Simulation summary

Within r²SCAN+U, MnSnF₆ in R3̄ (remark: without LO-TO splitting) is found to have a highest phonon wavenumber at q = 0 (without LO–TO splitting) of 597 cm⁻¹. Ba2VSe4 in P21/m was studied in r²SCAN+U+rVV10 (remark: without LO-TO splitting), where its highest phonon wavenumber at q = 0 (without LO–TO splitting) equals 372 cm⁻¹. Within r²SCAN, LaGa(PO₄)₂ in P3̄ (remark: without LO-TO splitting) is found to have a highest phonon wavenumber at q = 0 (without LO–TO splitting) of 1111 cm⁻¹. Within r²SCAN, Ca2MnCrN4 in Pmmn (remark: has imaginary modes; without LO-TO splitting) is found to have a highest phonon wavenumber at q = 0 (without LO–TO splitting) of 850 cm⁻¹. Within r²SCAN+rVV10, WMo₃Te₂S₆ in P6̄m2 (remark: without LO-TO splitting) is found to have a highest phonon wavenumber at q = 0 (without LO–TO splitting) of 457 cm⁻¹. MgSe₂ in Pnnm was studied in r²SCAN (remark: without LO-TO splitting), where its highest phonon wavenumber at q = 0 (without LO–TO splitting) equals 279 cm⁻¹. Within r²SCAN+rVV10, CH₄LiN₃ in P2₁/c (remark: without LO-TO splitting) is found to have a highest phonon wavenumber at q = 0 (without LO–TO splitting) of 3471 cm⁻¹. Within r²SCAN+rVV10, Sc₂Te₃ in Fddd (remark: without LO-TO splitting) is found to have a highest phonon wavenumber at q = 0 (without LO–TO splitting) of 254 cm⁻¹. Mg(HSO₄)₂ in P2₁/c was studied in r²SCAN (remark: without LO-TO splitting), where its highest phonon wavenumber at q = 0 (without LO–TO splitting) equals 3342 cm⁻¹. Within r²SCAN+rVV10, RbBeI₃ in C2/m (remark: without LO-TO splitting) is found to have a highest phonon wavenumber at q = 0 (without LO–TO splitting) of 466 cm⁻¹. Within r²SCAN+rVV10, 2H-MoSe₂ (remark: without LO-TO splitting) is found to have a highest phonon wavenumber at q = 0 (without LO–TO splitting) of 356 cm⁻¹. As measured, MoSe2 (2H, P63/mmc) has a highest zone-centre phonon of 353 cm⁻¹ (few layers, film, 2 layers, 300 K, confocal Raman). Within r²SCAN, ABW-type LiZnPO₄·H₂O (remark: without LO-TO splitting) is found to have a highest phonon wavenumber at q = 0 (without LO–TO splitting) of 3650 cm⁻¹. LaZr₃F₁₅ in R3m was studied in r²SCAN (remark: without LO-TO splitting), where its highest phonon wavenumber at q = 0 (without LO–TO splitting) equals 649 cm⁻¹. Er₂CuGe₄O₁₂ in P1̄ was studied in r²SCAN (remark: without LO-TO splitting), where its highest phonon wavenumber at q = 0 (without LO–TO splitting) equals 891 cm⁻¹. AuCu3-type ScIn₃ was studied in r²SCAN (remark: without LO-TO splitting), where its highest phonon wavenumber at q = 0 (without LO–TO splitting) equals 191 cm⁻¹. K₂TeOF₄ in Cmcm was studied in r²SCAN (remark: has imaginary modes; without LO-TO splitting), where its highest phonon wavenumber at q = 0 (without LO–TO splitting) equals 857 cm⁻¹. GeAsTe in Pnna was studied in r²SCAN+rVV10 (remark: without LO-TO splitting), where its highest phonon wavenumber at q = 0 (without LO–TO splitting) equals 285 cm⁻¹. Within r²SCAN+U, barbosalite (Fe₃(PO₄)₂(OH)₂) (remark: without LO-TO splitting) is found to have a highest phonon wavenumber at q = 0 (without LO–TO splitting) of 3470 cm⁻¹. Within r²SCAN, Hf₅GaSb₃ in P6₃/mcm (remark: without LO-TO splitting) is found to have a highest phonon wavenumber at q = 0 (without LO–TO splitting) of 233 cm⁻¹. Within r²SCAN, BaY₂Ge₃O₁₀ in P2₁/m (remark: without LO-TO splitting) is found to have a highest phonon wavenumber at q = 0 (without LO–TO splitting) of 855 cm⁻¹. Ca4Zn3F14 in P-62m was studied in r²SCAN (remark: has imaginary modes; without LO-TO splitting), where its highest phonon wavenumber at q = 0 (without LO–TO splitting) equals 524 cm⁻¹. SrLaCuSeS₂ in Cmcm was studied in r²SCAN+rVV10 (remark: has imaginary modes; without LO-TO splitting), where its highest phonon wavenumber at q = 0 (without LO–TO splitting) equals 276 cm⁻¹. Within r²SCAN, LiSm2IrO6 in P21/c (remark: without LO-TO splitting) is found to have a highest phonon wavenumber at q = 0 (without LO–TO splitting) of 687 cm⁻¹. Within r²SCAN, LiCuO in I4/mmm (remark: without LO-TO splitting) is found to have a highest phonon wavenumber at q = 0 (without LO–TO splitting) of 627 cm⁻¹.